Calculated properties

MgScCuZn in P42/mmc | DFT (r2SCAN) (remark: doubtful) | energy relative to the ordered F-43m structure: 76.82 meV/atom
Zr5GaSn2 in I4/mcm, tetragonal | PET-OMat-S (machine-learned potential) | Hill-averaged shear modulus G_H: 45.24 GPa | VRH Young's modulus: 118.8 GPa | elastic stiffness coefficient c11: 193.2 GPa | elastic stiffness coefficient c12: 79.14 GPa | elastic stiffness coefficient c13: 54.14 GPa | elastic stiffness coefficient c33: 193.7 GPa
PbIn2SnO6 in R-3 | DFT-LDA | theoretical E_g: 1.8 eV
Zr3Pd4In2 in P-3m1, trigonal | DFT (PBEsol) | atomic volume: 18 A^3/atom
Sc4SiPS2 in Cmme, orthorhombic | DFT (PBEsol) | E_f: -1.6 eV atom⁻¹
MgCdHg2Se4 in P3m1, trigonal | DFT (r2SCAN) | E_f: -0.7 eV atom⁻¹
HfLi4Zn in F-43m | vdW-DF-C09 | atomic volume: 16 A^3/atom
C14H4S12 in P-1, at 6 GPa | r2SCAN+D3(BJ) | lowest zone-centre optic mode frequency (negative when imaginary): 74.55 cm^-1
R-diniobium pentoxide, under biaxial strain of +0.75% in the (100) plane | PET-MAD-S 1.6 (machine-learned potential) | atomic volume: 14 A^3/atom [experimental value: unstrained Nb2O5 (C2/m): volume 14.64 Å³/atom (diffraction)]
Mg2GeO4 in I4/mmm | rigid-ion Morse (force field) | lowest zone-centre optic mode frequency (negative when imaginary): -148.2 cm^-1
TiFe2Cd in P4/mmm | DFT (PBEsol) (remark: doubtful) | compression modulus: 131 GPa
Pb2CdSnS4 in R-3m, rhombohedral | DFT (r2SCAN) | elastic Debye temperature θ_D: 231.4 K
AgGaTe2 in I-42d, +1.5% biaxial strain in the (001) plane | DFT-LDA | theoretical minimum direct band gap: 0.172 eV [experimental value: unstrained AgGaTe2 (chalcopyrite, I-42d): band gap 1.32 eV (direct)]
Ni3AuSn3 in Cm, monoclinic | hybrid DFT (HSE06) (remark: doubtful: it includes the strain energy of another functional's geometry) | E_f: -0.2 eV atom⁻¹
RuPd3Pt2Si3 in Amm2, orthorhombic | DFT (PBEsol) | compression modulus: 217 GPa
Y2CF2 in P-3m1 | DFT (PBEsol) | Hill-averaged shear modulus G_H: 72.22 GPa | VRH Young's modulus: 180.6 GPa | elastic stiffness coefficient c11: 229.8 GPa | elastic stiffness coefficient c12: 77.70 GPa | elastic stiffness coefficient c13: 81.78 GPa